We ran r²SCAN on the V_{O}^0 defect (2-fold site) in rhombohedral ZnSnGe2O6 (R3) (40-atom cell) and found that its mean radial displacement of the defect's first coordination shell (positive outward) is 0.144 Å and its maximum displacement of a host atom from its unrelaxed position is 0.629 Å.
We ran HSE on the (110) surface of Pd8SbSe2 (C2/m) (7.7 Å film) and found that its N(E) within ~0.2 eV of E_F is 0.370 states/eV per atom.
When a two-dimensional crystal of rhombohedral Sn2O3 (R-3) (2 layers) is calculated with HSE, the calculated electronic band gap is 3.60 eV.
We ran optB88-vdW on the (100) surface of BaIrPtGa2 (P4/nmm) (10.9 Å film) and found that its N(E) within ~0.2 eV of E_F is 0.474 states/eV per atom.
We ran HSE on the (001) surface of Fe2Ir (Cmcm) (10.1 Å film) (remark: not the ground state; doubtful: it includes the strain energy of another functional's geometry) and found that its surface energy γ is 1.09 J/m2.
We ran HSE on the (11-20) surface plane of hexagonal BaGeAs (P-6m2) (18.3 Å film) (remark: doubtful) and found that its work function φ is 3.21 eV.
When orthorhombic InTi3O (Cmcm) is calculated with r²SCAN, the unit cell dimension a is 3.060 Å, the length of lattice vector b is 11.09 Å, the unit-cell edge length c is 8.801 Å, the crystal density is 6.102 g/cm^3, the avg. NN distance r_NN is 2.231 Å and the mean separation ⟨d⟩ between indium and its 11 closest neighbors is 2.926 Å.
We ran HSE on Pt substituting for Li in NaLi2AsO4 (Pmn21) (25% Pt) (remark: doubtful) and found that its M_tot per cell is 0.333 μB and its largest local magnetic moment (spin contribution) is 0.247 μB.
When the Ta_{Zr} defect in hexagonal Al3Zr2Hf2 (P6/mmm) (1 in 12) is calculated with optB86b-vdW, the N(E) within ~0.4 eV of E_F is 0.586 states/eV per atom.
We ran DFT-LDA on the (001) surface of BaAsF (Cmcm) (4.3 Å film) (remark: doubtful: it includes the strain energy of another functional's geometry) and found that its surface energy γ is 0.62 J/m2.
We ran RS-DDH on orthorhombic Zn3MgO4 (Cmmm) and found that its calculated width of the largest electronic gap close to E_F is 3.481 eV and its calculated energy gap between occupied and unoccupied states is 3.481 eV. As measured, Mg0.25Zn0.75O (alloy, wurtzite, P63mc) has a band gap of 3.8 eV (film, 300 K, optical absorption).
We ran rev-vdW-DF2 on monoclinic WSnS3Se (C2/m) and found that its calculated electronic band gap is 0.00 eV.
We ran GGA-PBEsol on the (100) surface plane of tetragonal Pt3LaSb (I4mm) (8.3 Å film) and found that its calculated electronic band gap is 0.00 eV.
We ran r²SCAN on a neutral Sn-on-Sb antisite in Au5Sn2Sb2 (C2/m) (27-atom cell) and found that its mean radial displacement of the defect's first coordination shell (positive outward) is -0.022 Å and its maximum displacement of a host atom from its unrelaxed position is 0.140 Å.
We ran GGA-PBEsol on Sb substituting for Sn in Mg3Au4Sn (Im-3m) (1 in 4) and found that its substitution energy is 0.45 eV.
When the (100) surface plane of monoclinic BiIrSb (P2_1/c) (12.2 Å film) is calculated with HSE (remark: doubtful: it includes the strain energy of another functional's geometry), the surface energy γ is 0.94 J/m2.
When ScZrRuAg (P4mm) is calculated with GGA-PBEsol, the mean atomic volume is 18.0 Å3/atom.
When hexagonal Mn2W (P6_3/mmc) is calculated with PET-OMat-S (machine-learned potential), the formation energy per atom is -0.14 eV atom⁻¹.
When the V_{Al}^0 defect in trigonal Al2MoTi3 (P-3m1) (54-atom cell, from the pure elements) is calculated with r²SCAN, the energy of formation is 2.90 eV.
We ran r2SCAN+rVV10 on the Cl_{O} defect in cubic NbFeBa2O6 (Fm-3m) (1 in 24) (remark: not the ground state; doubtful: the run may have ended in a false, metastable or unconverged electronic or spin state) and found that its substitution energy is 2.73 eV.
When the Mn_{Fe} defect in monoclinic TiFe2O5 (C2/c) (1 in 8) is calculated with GGA-PBEsol, the calculated energy gap between occupied and unoccupied states is 0.000 eV.
When Nb2V3W3 (Cmmm) is calculated with MACE-MPA-0 (machine-learned potential), the bulk modulus B is 244 GPa.
When ThRuSi3 (I4mm) is calculated with r2SCAN+SOC, the N(E) within ~0.2 eV of E_F is 0.336 states/eV per atom.
We ran HSE on tetragonal Cu3CoSc4 (P4/mmm) and found that its magnetic moment is 0.09 μB/atom.